Relaxed structures from a DFT study of Ce on Ga's site in GaN (P63mc)

They can include metastable forms and reference structures, such as a clean host or a free molecule. Learned potentials proposed many of the starting structures, and made any amorphous part.

A periodic cell (CeGa35N36, charge -3), relaxed in HSE06:
72
Lattice="9.5516 0 0 4.7758 8.2719 0 0 0 10.3689" pbc="T T T"
Ga 3.203 1.853 0.002
Ga 11.174 4.572 -0.001
N 4.792 4.596 1.938
N 9.566 7.352 1.94
N 3.21 1.835 1.965
N 6.375 1.834 1.958
N 7.977 4.596 1.959
N 11.161 4.602 1.963
N 6.387 7.358 1.959
N 12.745 7.353 1.954
N 9.567 1.832 2.253
Ga 4.79 0.908 2.589
Ga 3.2 3.677 2.581
Ga 6.38 3.676 2.579
Ga 4.79 6.431 2.577
Ga 7.978 6.433 2.586
Ga 11.153 6.434 2.588
Ga 1.636 0.908 2.659
Ga 7.948 0.903 2.653
Ga 9.572 3.701 2.659
N 4.79 0.908 4.539
N 3.202 3.675 4.531
N 6.377 3.673 4.528
N 4.787 6.43 4.526
N 7.978 6.434 4.532
N 11.149 6.436 4.535
N 1.629 0.906 4.603
N 7.95 0.904 4.597
N 9.566 3.696 4.602
Ga 3.219 1.844 5.182
Ga 6.363 1.842 5.181
Ga 9.565 1.833 5.179
Ga 4.791 4.596 5.169
Ga 7.958 4.605 5.174
Ga 11.175 4.607 5.178
Ga 6.385 7.331 5.179
Ga 9.566 7.348 5.194
Ga 12.745 7.33 5.182
N 3.224 1.849 7.114
N 6.354 1.846 7.113
N 4.793 4.596 7.116
N 7.945 4.605 7.105
N 11.186 4.603 7.11
N 6.383 7.319 7.112
N 9.566 7.347 7.15
N 12.746 7.316 7.116
N 9.565 1.829 7.162
Ga 1.651 0.885 7.71
Ga 7.926 0.884 7.707
Ga 9.564 3.722 7.695
Ga 4.786 0.913 7.798
Ga 3.208 3.676 7.766
Ga 6.375 3.673 7.765
Ga 4.789 6.427 7.77
Ga 7.971 6.423 7.789
Ga 11.158 6.42 7.796
N 1.823 0.783 9.606
N 7.747 0.786 9.605
N 9.553 3.933 9.584
N 4.78 0.922 9.743
N 3.238 3.689 9.709
N 6.357 3.674 9.715
N 4.785 6.428 9.722
N 7.965 6.417 9.735
N 11.158 6.406 9.743
Ce 9.56 1.851 10.345
Ga 6.353 1.84 10.367
Ga 4.797 4.604 10.354
Ga 7.948 4.6 10.365
Ga 6.397 7.32 10.366
Ga 9.563 7.343 10.35
Ga 12.73 7.32 10.364

A periodic cell (CeGa35N36, charge -3, net moment 2 μB), relaxed in HSE06:
72
Lattice="9.5516 0 0 4.7758 8.2719 0 0 0 10.3689" pbc="T T T"
Ga 3.142 1.887 0.017
Ga 11.163 4.485 0.025
N 6.397 1.835 1.949
N 4.805 4.6 1.933
N 7.996 4.589 1.945
N 6.387 7.374 1.946
N 9.573 7.356 1.938
N 12.758 7.367 1.948
N 3.229 1.831 1.992
N 11.172 4.628 2.003
N 9.561 1.837 2.284
Ga 4.808 0.908 2.593
Ga 3.207 3.68 2.575
Ga 6.393 3.676 2.567
Ga 4.796 6.438 2.567
Ga 7.984 6.437 2.574
Ga 11.164 6.452 2.599
Ga 1.64 0.923 2.664
Ga 7.953 0.903 2.673
Ga 9.593 3.702 2.666
N 4.798 0.907 4.545
N 3.211 3.679 4.53
N 6.386 3.672 4.518
N 4.789 6.436 4.519
N 7.985 6.44 4.526
N 11.153 6.446 4.55
N 1.631 0.909 4.61
N 7.951 0.902 4.616
N 9.572 3.699 4.612
Ga 3.225 1.847 5.178
Ga 6.365 1.844 5.187
Ga 9.566 1.835 5.19
Ga 4.801 4.601 5.159
Ga 7.962 4.609 5.164
Ga 11.182 4.61 5.177
Ga 6.388 7.332 5.168
Ga 12.748 7.328 5.194
Ga 9.57 7.351 5.203
N 6.343 1.847 7.118
N 3.218 1.851 7.106
N 4.805 4.601 7.103
N 7.941 4.609 7.089
N 11.184 4.594 7.106
N 6.38 7.318 7.098
N 12.74 7.307 7.125
N 9.55 1.823 7.186
N 9.568 7.348 7.16
Ga 1.648 0.884 7.701
Ga 7.907 0.875 7.724
Ga 9.553 3.723 7.692
Ga 4.771 0.92 7.807
Ga 3.219 3.681 7.752
Ga 6.381 3.674 7.764
Ga 4.791 6.428 7.766
Ga 7.966 6.425 7.777
Ga 11.154 6.401 7.811
N 7.686 0.748 9.607
N 1.816 0.761 9.581
N 9.511 3.941 9.563
N 3.282 3.711 9.676
N 6.399 3.66 9.716
N 7.966 6.432 9.72
N 4.789 6.452 9.719
N 4.729 0.926 9.752
N 11.14 6.351 9.757
Ga 4.824 4.611 10.347
Ga 9.567 7.341 10.349
Ga 6.308 1.814 10.357
Ce 9.552 1.832 10.351
Ga 7.955 4.638 10.351
Ga 6.411 7.324 10.352
Ga 12.692 7.291 10.356

A periodic cell (CeGa35N36, charge -3, net moment 2 μB), relaxed in HSE06 with forces of up to 0.15 eV/Å left:
72
Lattice="9.5516 0 0 4.7758 8.2719 0 0 0 10.3689" pbc="T T T"
Ga 6.429 1.885 0.017
Ga 7.95 4.51 0.021
N 4.773 4.607 1.936
N 11.136 4.595 1.95
N 9.552 7.357 1.941
N 12.737 7.376 1.948
N 3.178 1.841 1.953
N 6.343 1.836 1.99
N 7.958 4.623 1.999
N 6.37 7.373 1.955
N 9.562 1.843 2.283
Ga 4.764 0.913 2.594
Ga 3.184 3.681 2.57
Ga 6.367 3.682 2.578
Ga 4.777 6.444 2.569
Ga 11.142 6.441 2.578
Ga 7.962 6.452 2.598
Ga 1.62 0.911 2.672
Ga 7.933 0.928 2.659
Ga 9.54 3.708 2.671
N 4.773 0.907 4.545
N 3.187 3.677 4.521
N 6.364 3.682 4.532
N 4.781 6.439 4.52
N 7.97 6.447 4.548
N 11.137 6.443 4.529
N 1.623 0.907 4.616
N 7.94 0.912 4.606
N 9.555 3.705 4.615
Ga 3.211 1.848 5.189
Ga 6.349 1.848 5.177
Ga 9.559 1.839 5.186
Ga 4.775 4.603 5.158
Ga 7.945 4.613 5.181
Ga 11.167 4.615 5.172
Ga 6.378 7.333 5.191
Ga 12.736 7.335 5.169
Ga 9.555 7.354 5.207
N 3.228 1.851 7.119
N 6.354 1.852 7.105
N 4.771 4.604 7.101
N 7.942 4.6 7.11
N 11.183 4.612 7.099
N 6.383 7.312 7.121
N 12.741 7.319 7.098
N 9.573 1.829 7.179
N 9.557 7.351 7.164
Ga 1.661 0.88 7.723
Ga 7.925 0.885 7.698
Ga 6.354 3.682 7.75
Ga 9.569 3.726 7.698
Ga 4.799 0.923 7.81
Ga 3.195 3.677 7.767
Ga 4.78 6.431 7.765
Ga 7.968 6.41 7.812
Ga 11.155 6.428 7.784
N 1.879 0.756 9.605
N 7.759 0.762 9.577
N 9.603 3.938 9.575
N 3.185 3.668 9.719
N 6.296 3.708 9.674
N 4.781 6.449 9.719
N 11.158 6.431 9.728
N 4.836 0.928 9.755
N 7.977 6.367 9.758
Ga 4.758 4.612 10.349
Ga 3.256 1.819 10.358
Ce 9.565 1.835 10.353
Ga 11.17 4.63 10.354
Ga 6.423 7.301 10.36
Ga 9.558 7.345 10.352
Ga 12.72 7.328 10.355

A periodic cell (CeGa35N36, charge +1), relaxed in DD-RSH-CAM:
72
Lattice="9.5516 0 0 4.7758 8.2719 0 0 0 10.3689" pbc="T T T"
Ga 3.252 1.839 0.002
Ga 6.311 1.836 0.001
Ga 11.181 4.647 0.001
Ga 7.946 4.653 0.001
Ga 6.416 7.305 0.001
Ga 12.707 7.298 0.001
N 4.783 4.594 1.941
N 9.557 7.351 1.941
N 3.181 1.834 1.954
N 6.381 1.834 1.953
N 7.973 4.588 1.952
N 11.144 4.587 1.953
N 6.373 7.36 1.952
N 12.743 7.359 1.953
N 9.556 1.835 2.14
Ga 4.781 0.912 2.589
Ga 3.194 3.677 2.587
Ga 6.371 3.677 2.587
Ga 4.783 6.429 2.587
Ga 7.971 6.435 2.59
Ga 11.144 6.434 2.589
Ga 1.628 0.901 2.669
Ga 7.934 0.899 2.671
Ga 9.559 3.709 2.669
N 4.786 0.918 4.533
N 3.199 3.682 4.534
N 6.376 3.682 4.534
N 4.788 6.433 4.534
N 7.974 6.438 4.534
N 11.152 6.437 4.533
N 1.61 0.917 4.603
N 7.961 0.916 4.604
N 9.562 3.687 4.603
Ga 9.561 1.84 5.211
Ga 3.212 1.851 5.177
Ga 6.358 1.851 5.177
Ga 4.787 4.598 5.178
Ga 7.953 4.608 5.179
Ga 11.172 4.608 5.178
Ga 6.379 7.335 5.179
Ga 12.745 7.332 5.177
Ga 9.562 7.355 5.176
N 3.209 1.849 7.118
N 6.35 1.849 7.118
N 4.783 4.594 7.137
N 7.946 4.604 7.121
N 11.17 4.602 7.119
N 6.373 7.328 7.121
N 12.741 7.324 7.118
N 9.557 7.351 7.132
N 9.554 1.833 7.226
Ga 1.654 0.886 7.702
Ga 7.904 0.882 7.696
Ga 9.559 3.737 7.703
Ga 4.78 0.916 7.764
Ga 3.195 3.677 7.768
Ga 6.371 3.677 7.767
Ga 4.782 6.429 7.766
Ga 7.968 6.433 7.764
Ga 11.147 6.431 7.764
N 7.788 0.816 9.647
N 1.771 0.831 9.652
N 4.781 0.911 9.716
N 3.191 3.677 9.73
N 6.391 3.673 9.73
N 9.568 3.867 9.653
N 7.979 6.439 9.716
N 11.143 6.435 9.716
N 4.788 6.451 9.73
Ce 9.546 1.828 10.322
Ga 4.789 4.6 10.363
Ga 9.561 7.354 10.359

A periodic cell (CeGa35N36, net moment 1 μB), relaxed in DD-RSH-CAM with forces of up to 0.20 eV/Å left:
72
Lattice="9.5516 0 0 4.7758 8.2719 0 0 0 10.3689" pbc="T T T"
Ce 9.545 1.823 0.003
N 4.783 4.595 1.941
N 9.556 7.35 1.936
N 3.176 1.833 1.951
N 6.384 1.832 1.95
N 7.975 4.586 1.951
N 11.14 4.585 1.952
N 6.372 7.364 1.951
N 12.742 7.362 1.951
N 9.555 1.837 2.294
Ga 4.78 0.914 2.575
Ga 3.191 3.676 2.581
Ga 6.375 3.675 2.58
Ga 4.782 6.434 2.58
Ga 7.969 6.434 2.578
Ga 11.145 6.433 2.576
Ga 1.624 0.903 2.69
Ga 7.936 0.901 2.692
Ga 9.558 3.707 2.692
N 4.786 0.918 4.523
N 3.201 3.683 4.529
N 6.374 3.682 4.528
N 4.787 6.431 4.529
N 7.974 6.438 4.526
N 11.151 6.437 4.524
N 1.622 0.91 4.625
N 7.949 0.909 4.626
N 9.562 3.702 4.627
Ga 9.561 1.84 5.206
Ga 3.217 1.852 5.179
Ga 6.354 1.851 5.179
Ga 4.787 4.598 5.179
Ga 7.95 4.612 5.182
Ga 11.175 4.612 5.181
Ga 6.381 7.33 5.181
Ga 12.743 7.329 5.18
Ga 9.562 7.355 5.173
N 3.217 1.855 7.11
N 6.344 1.854 7.111
N 4.782 4.594 7.135
N 7.939 4.606 7.115
N 11.178 4.606 7.113
N 6.373 7.319 7.113
N 12.741 7.316 7.111
N 9.556 7.35 7.128
N 9.555 1.833 7.205
Ga 1.657 0.886 7.703
Ga 7.903 0.882 7.702
Ga 9.56 3.739 7.708
Ga 4.78 0.917 7.774
Ga 3.193 3.677 7.773
Ga 6.371 3.676 7.772
Ga 4.782 6.43 7.771
Ga 7.966 6.431 7.775
Ga 11.148 6.43 7.775
N 1.842 0.791 9.604
N 7.723 0.779 9.605
N 9.569 3.947 9.609
N 4.785 0.912 9.719
N 3.195 3.678 9.733
N 6.385 3.675 9.733
N 4.788 6.444 9.732
N 7.973 6.436 9.72
N 11.147 6.437 9.72
Ga 9.56 7.353 10.347
Ga 3.243 1.828 10.356
Ga 6.325 1.826 10.356
Ga 4.789 4.599 10.358
Ga 7.962 4.646 10.355
Ga 11.167 4.644 10.357
Ga 6.416 7.323 10.355
Ga 12.707 7.316 10.357

A periodic cell (CeGa35N36, charge -1), relaxed in DD-RSH-CAM:
72
Lattice="9.5516 0 0 4.7758 8.2719 0 0 0 10.3689" pbc="T T T"
Ga 3.218 1.848 -0.001
Ga 7.946 4.625 0.001
Ga 11.174 4.612 0.003
N 4.786 4.596 1.944
N 9.56 7.351 1.947
N 3.193 1.835 1.962
N 6.374 1.833 1.959
N 7.97 4.601 1.965
N 11.152 4.603 1.966
N 6.378 7.357 1.962
N 12.741 7.354 1.959
N 9.558 1.842 2.21
Ga 4.783 0.912 2.591
Ga 3.193 3.678 2.58
Ga 6.375 3.676 2.58
Ga 4.783 6.433 2.581
Ga 7.972 6.438 2.594
Ga 11.148 6.438 2.594
Ga 1.627 0.906 2.657
Ga 7.94 0.902 2.655
Ga 9.563 3.711 2.657
N 4.787 0.911 4.541
N 3.196 3.681 4.532
N 6.378 3.678 4.531
N 4.786 6.434 4.533
N 7.977 6.44 4.544
N 11.145 6.441 4.546
N 1.621 0.911 4.596
N 7.952 0.91 4.595
N 9.562 3.699 4.597
Ga 3.213 1.848 5.176
Ga 6.359 1.847 5.178
Ga 9.561 1.84 5.178
Ga 4.787 4.597 5.169
Ga 7.956 4.609 5.18
Ga 11.169 4.61 5.18
Ga 6.381 7.335 5.178
Ga 12.742 7.335 5.179
Ga 9.562 7.354 5.197
N 6.348 1.849 7.113
N 3.213 1.851 7.11
N 4.784 4.595 7.117
N 7.944 4.606 7.116
N 11.171 4.605 7.115
N 6.375 7.325 7.113
N 12.739 7.325 7.115
N 9.555 1.834 7.165
N 9.556 7.351 7.154
Ga 1.643 0.894 7.7
Ga 7.919 0.893 7.702
Ga 9.557 3.721 7.707
Ga 4.779 0.923 7.783
Ga 3.196 3.678 7.768
Ga 6.369 3.676 7.77
Ga 4.781 6.426 7.766
Ga 7.961 6.429 7.784
Ga 11.152 6.427 7.785
N 1.794 0.807 9.616
N 7.772 0.807 9.623
N 9.558 3.897 9.626
N 4.777 0.919 9.732
N 3.204 3.683 9.719
N 6.371 3.677 9.724
N 4.782 6.427 9.718
N 7.965 6.433 9.732
N 11.15 6.427 9.733
Ce 9.562 1.826 10.347
Ga 6.335 1.84 10.367
Ga 4.786 4.596 10.357
Ga 6.388 7.319 10.368
Ga 12.729 7.317 10.368
Ga 9.559 7.351 10.36

A periodic cell (CeGa35N36, charge -1), relaxed in DD-RSH-CAM:
72
Lattice="9.5516 0 0 4.7758 8.2719 0 0 0 10.3689" pbc="T T T"
Ce 9.547 1.821 0
N 4.784 4.596 1.939
N 9.558 7.352 1.936
N 3.179 1.834 1.951
N 6.386 1.833 1.95
N 7.977 4.589 1.954
N 11.142 4.588 1.952
N 6.373 7.366 1.953
N 12.745 7.365 1.95
N 9.56 1.839 2.284
Ga 4.782 0.915 2.578
Ga 3.192 3.677 2.578
Ga 6.375 3.676 2.578
Ga 4.783 6.433 2.578
Ga 7.969 6.435 2.581
Ga 11.149 6.434 2.578
Ga 1.625 0.905 2.689
Ga 7.942 0.904 2.687
Ga 9.56 3.705 2.688
N 4.785 0.915 4.527
N 3.198 3.682 4.527
N 6.375 3.681 4.527
N 4.786 6.432 4.529
N 7.973 6.438 4.531
N 11.148 6.438 4.528
N 1.625 0.907 4.625
N 7.945 0.907 4.622
N 9.562 3.705 4.625
Ga 9.56 1.839 5.194
Ga 3.218 1.852 5.18
Ga 6.353 1.851 5.18
Ga 4.786 4.597 5.175
Ga 7.949 4.611 5.184
Ga 11.174 4.611 5.182
Ga 6.38 7.329 5.184
Ga 12.742 7.328 5.181
Ga 9.561 7.354 5.18
N 3.217 1.854 7.111
N 6.344 1.854 7.112
N 4.784 4.595 7.13
N 7.941 4.607 7.118
N 11.177 4.607 7.114
N 6.374 7.321 7.116
N 12.741 7.317 7.113
N 9.557 7.351 7.136
N 9.555 1.833 7.193
Ga 1.653 0.889 7.706
Ga 7.907 0.884 7.7
Ga 9.56 3.733 7.709
Ga 4.78 0.919 7.778
Ga 3.195 3.677 7.77
Ga 6.371 3.676 7.77
Ga 4.782 6.429 7.769
Ga 7.965 6.431 7.78
Ga 11.149 6.429 7.779
N 1.834 0.792 9.605
N 7.73 0.785 9.602
N 9.565 3.936 9.609
N 4.782 0.916 9.725
N 3.193 3.677 9.729
N 6.383 3.673 9.731
N 4.785 6.445 9.729
N 7.97 6.433 9.726
N 11.147 6.433 9.725
Ga 9.559 7.353 10.347
Ga 3.234 1.828 10.355
Ga 6.33 1.825 10.355
Ga 4.788 4.599 10.355
Ga 7.962 4.639 10.357
Ga 11.163 4.635 10.355
Ga 6.412 7.326 10.357
Ga 12.708 7.321 10.355

A periodic cell (CeGa35N36, charge -3), relaxed in DD-RSH-CAM:
72
Lattice="9.5516 0 0 4.7758 8.2719 0 0 0 10.3689" pbc="T T T"
Ga 3.193 1.86 0.002
Ga 11.178 4.556 0.002
N 4.792 4.597 1.938
N 9.566 7.353 1.942
N 3.214 1.834 1.968
N 6.374 1.835 1.958
N 7.976 4.598 1.961
N 11.163 4.607 1.968
N 6.388 7.359 1.96
N 12.745 7.355 1.955
N 9.568 1.834 2.231
Ga 4.792 0.908 2.591
Ga 3.201 3.677 2.58
Ga 6.38 3.676 2.579
Ga 4.79 6.432 2.576
Ga 7.978 6.435 2.586
Ga 11.154 6.437 2.591
Ga 1.639 0.91 2.657
Ga 7.947 0.905 2.651
Ga 9.573 3.704 2.658
N 4.791 0.909 4.542
N 3.202 3.675 4.531
N 6.378 3.673 4.529
N 4.788 6.432 4.526
N 7.979 6.435 4.534
N 11.15 6.438 4.539
N 1.627 0.908 4.6
N 7.952 0.906 4.595
N 9.567 3.694 4.602
Ga 3.219 1.844 5.182
Ga 6.364 1.842 5.181
Ga 9.565 1.833 5.182
Ga 4.792 4.597 5.165
Ga 7.959 4.605 5.172
Ga 11.175 4.607 5.178
Ga 6.385 7.332 5.177
Ga 9.567 7.348 5.195
Ga 12.745 7.332 5.183
N 3.223 1.848 7.115
N 6.353 1.845 7.114
N 4.794 4.596 7.111
N 7.945 4.605 7.104
N 11.186 4.602 7.11
N 6.382 7.318 7.112
N 12.745 7.316 7.119
N 9.565 1.829 7.168
N 9.567 7.346 7.153
Ga 1.651 0.884 7.707
Ga 7.925 0.883 7.705
Ga 9.563 3.724 7.691
Ga 4.785 0.913 7.798
Ga 3.211 3.677 7.763
Ga 6.374 3.673 7.763
Ga 4.789 6.426 7.768
Ga 7.97 6.423 7.788
Ga 11.157 6.417 7.797
N 1.801 0.785 9.611
N 7.767 0.792 9.612
N 9.547 3.915 9.588
N 4.776 0.922 9.746
N 3.249 3.692 9.704
N 6.352 3.674 9.711
N 4.785 6.428 9.721
N 7.966 6.413 9.736
N 11.156 6.398 9.746
Ce 9.563 1.861 10.343
Ga 6.354 1.842 10.366
Ga 4.799 4.606 10.353
Ga 7.941 4.596 10.366
Ga 6.396 7.313 10.365
Ga 9.563 7.341 10.353
Ga 12.728 7.314 10.364

A periodic cell (CeGa35N36, charge -3, net moment 2 μB), relaxed in DD-RSH-CAM with forces of up to 0.11 eV/Å left:
72
Lattice="9.5516 0 0 4.7758 8.2719 0 0 0 10.3689" pbc="T T T"
Ga 3.133 1.896 0.019
Ga 11.171 4.484 0.023
N 6.402 1.835 1.946
N 4.805 4.601 1.933
N 7.996 4.592 1.948
N 9.575 7.357 1.94
N 12.761 7.37 1.946
N 3.233 1.83 1.999
N 11.171 4.627 2.005
N 6.391 7.373 1.951
N 9.568 1.837 2.287
Ga 4.811 0.909 2.593
Ga 3.207 3.679 2.577
Ga 6.393 3.677 2.564
Ga 4.798 6.438 2.566
Ga 7.987 6.438 2.576
Ga 11.164 6.452 2.595
Ga 1.647 0.921 2.672
Ga 7.954 0.904 2.676
Ga 9.592 3.708 2.672
N 4.799 0.907 4.545
N 3.211 3.68 4.533
N 6.388 3.673 4.516
N 4.79 6.438 4.518
N 7.986 6.44 4.528
N 11.154 6.447 4.548
N 1.631 0.909 4.615
N 7.952 0.903 4.617
N 9.572 3.697 4.615
Ga 3.226 1.847 5.176
Ga 6.363 1.845 5.185
Ga 9.566 1.835 5.192
Ga 4.803 4.601 5.155
Ga 7.962 4.61 5.166
Ga 11.182 4.611 5.176
Ga 6.389 7.331 5.17
Ga 12.748 7.327 5.191
Ga 9.572 7.352 5.204
N 6.34 1.849 7.115
N 3.216 1.852 7.104
N 4.808 4.602 7.1
N 7.944 4.608 7.092
N 11.184 4.594 7.105
N 6.381 7.318 7.1
N 12.741 7.304 7.122
N 9.547 1.822 7.187
N 9.568 7.348 7.162
Ga 1.648 0.885 7.699
Ga 7.9 0.872 7.712
Ga 3.221 3.683 7.747
Ga 9.557 3.722 7.691
Ga 4.767 0.921 7.806
Ga 6.381 3.674 7.763
Ga 4.792 6.427 7.765
Ga 7.967 6.425 7.777
Ga 11.153 6.4 7.809
N 7.675 0.745 9.597
N 1.805 0.764 9.582
N 9.516 3.927 9.568
N 3.287 3.716 9.668
N 6.397 3.662 9.717
N 7.967 6.428 9.722
N 4.79 6.453 9.719
N 4.722 0.928 9.752
N 11.135 6.352 9.756
Ga 4.823 4.612 10.345
Ga 6.299 1.814 10.352
Ce 9.54 1.826 10.36
Ga 7.958 4.634 10.351
Ga 6.411 7.323 10.353
Ga 9.564 7.343 10.351
Ga 12.689 7.287 10.352

A periodic cell (CeGa35N36, charge -3, net moment 2 μB), relaxed in DD-RSH-CAM with forces of up to 0.26 eV/Å left:
72
Lattice="9.5516 0 0 4.7758 8.2719 0 0 0 10.3689" pbc="T T T"
Ga 6.437 1.903 0.022
Ga 7.947 4.49 0.027
N 4.77 4.606 1.937
N 11.132 4.594 1.947
N 9.551 7.358 1.943
N 12.736 7.377 1.946
N 3.175 1.839 1.955
N 6.341 1.832 2.003
N 7.958 4.629 2.012
N 6.37 7.373 1.955
N 9.569 1.838 2.286
Ga 4.763 0.911 2.597
Ga 3.182 3.68 2.567
Ga 6.369 3.682 2.575
Ga 4.777 6.445 2.565
Ga 11.139 6.441 2.576
Ga 7.962 6.454 2.601
Ga 1.625 0.907 2.681
Ga 7.933 0.927 2.664
Ga 9.538 3.705 2.671
N 4.77 0.908 4.549
N 3.184 3.676 4.52
N 6.362 3.683 4.532
N 4.781 6.442 4.519
N 11.136 6.444 4.528
N 1.623 0.906 4.623
N 7.943 0.913 4.61
N 9.555 3.703 4.615
N 7.97 6.45 4.553
Ga 3.211 1.847 5.193
Ga 6.347 1.849 5.173
Ga 9.561 1.839 5.189
Ga 4.772 4.604 5.152
Ga 7.945 4.614 5.176
Ga 11.165 4.615 5.168
Ga 6.378 7.332 5.196
Ga 12.735 7.335 5.167
Ga 9.553 7.356 5.209
N 3.23 1.853 7.123
N 6.354 1.854 7.101
N 4.765 4.608 7.096
N 7.941 4.6 7.105
N 11.181 4.614 7.095
N 6.382 7.31 7.126
N 12.74 7.321 7.096
N 9.577 1.826 7.185
N 9.556 7.352 7.168
Ga 1.667 0.877 7.729
Ga 7.923 0.886 7.692
Ga 6.349 3.687 7.739
Ga 9.569 3.727 7.689
Ga 4.803 0.925 7.812
Ga 3.192 3.68 7.765
Ga 4.778 6.433 7.765
Ga 7.968 6.405 7.814
Ga 11.155 6.429 7.78
N 1.904 0.746 9.611
N 7.757 0.766 9.571
N 9.607 3.933 9.566
N 3.173 3.669 9.72
N 6.277 3.722 9.657
N 11.157 6.434 9.725
N 4.778 6.457 9.721
N 4.85 0.93 9.758
N 7.983 6.353 9.762
Ce 9.57 1.819 10.348
Ga 4.748 4.617 10.347
Ga 11.164 4.638 10.35
Ga 3.274 1.818 10.359
Ga 6.434 7.291 10.359
Ga 9.556 7.346 10.353
Ga 12.715 7.332 10.35
